Computed values

1. wurtzite MgSe (space group P6₃mc, No. 186), gallium substituting for magnesium, 1/24 substitution: HSE03 theoretical widest gap near the Fermi level 2.308 eV, theoretical gap between filled and empty levels 0.364 eV, net spin moment of the cell 1 μB, largest spin moment on one atom 0.236 μB [lab value: undoped MgSe (zinc blende, F-43m): band gap = 4.05 eV (300 K)]
2. Na₂LiRhH₆ (space group P-3m1, No. 164), neutral lithium-on-sodium antisite defect, simulation box of 60 atoms: hybrid DFT (HSE06) theoretical widest gap near the Fermi level 3.968 eV, theoretical gap between filled and empty levels 3.968 eV
3. wurtzite CdTe, neutral missing tellurium atom, simulation box of 36 atoms: DFT (r2SCAN) theoretical widest gap near the Fermi level 1.435 eV, theoretical gap between filled and empty levels 1.435 eV [lab value: CdTe (P63mc): band gap = 1.47 eV (film, UV-Vis absorption)]
4. Hg₃Zn₃SeTe₅ (space group Pm, No. 6), lithium substituting for mercury (site 2 of 3), 1/6 substitution: hybrid DFT (HSE06) theoretical widest gap near the Fermi level 0.925 eV, theoretical gap between filled and empty levels 0.000 eV
5. ordered In₀.₂Ga₀.₈P₀.₈Sb₀.₂ (space group Imm2, No. 44): hybrid DFT (HSE06) theoretical widest gap near the Fermi level 0.811 eV, theoretical gap between filled and empty levels 0.811 eV
6. ordered GaTe₀.₁₂₅Se₀.₆₂₅S₀.₂₅ (space group Pm, No. 6): HSE06+D3(BJ) theoretical widest gap near the Fermi level 1.812 eV, theoretical gap between filled and empty levels 1.812 eV
7. wurtzite-stannite Cu₂CdSiS₄, platinum substituting for silicon, 1/4 substitution: DD-RSH-CAM theoretical widest gap near the Fermi level 1.153 eV, theoretical gap between filled and empty levels 0.992 eV [lab value: undoped Cu2CdSiS4 (orthorhombic, Pmn21): band gap = 2.45 eV]
8. Be₂Zn₃SSe₄ (space group Cm, No. 8): hybrid DFT (HSE06) theoretical widest gap near the Fermi level 3.304 eV, theoretical gap between filled and empty levels 3.304 eV